First-principles data

MgCaSrP2 [Cmc21, #36] by r²SCAN -> magnetic moment per atom 0.00 μB per atom
Bi2Pd5Li [Pmma, #51] by r²SCAN -> atomic volume 17.2 Å^3/atom
SrLi2I4 [Cmmm, #65], (110) slab by r2SCAN+rVV10 -> γ_surf 0.15 J/m2
K2TeO3 [P-3, #147] by r²SCAN -> atomic volume 20.1 Å^3/atom; vs measured: volume 20.11 Å³/atom (diffraction)
Hf4AlN3 [P63/mmc, #194], fluorine in an interstitial position by r²SCAN -> binding energy (BE) of one additional F atom 3.18 eV, ΔV on adding one F atom 4.1 Å3, net cell magnetic moment change ΔM for one added F atom 0.00 μB
HgCd2S3 [Cc], Li on Cd's site by r2SCAN+rVV10, against HSE06's band edges -> donor level below the CBM 1.19 eV, acceptor ionization energy 0.33 eV, ionisation energy of the defect's deepest level with respect to the closer band edge 0.33 eV
Ag3Sr4Li [Pmm2, #25] by r2SCAN+rVV10 -> density 4.39 g/cm3, ΔE vs. competing phases 10 meV per atom, cohesive energy (E_coh) 2.55 eV/atom, total density of states (TDOS) at EF 0.62 per eV per atom
TbAgTe2 [P-421m] by rev-vdW-DF2 (remark: 4f moments left out) -> magnetic moment per atom 0.00 μB per atom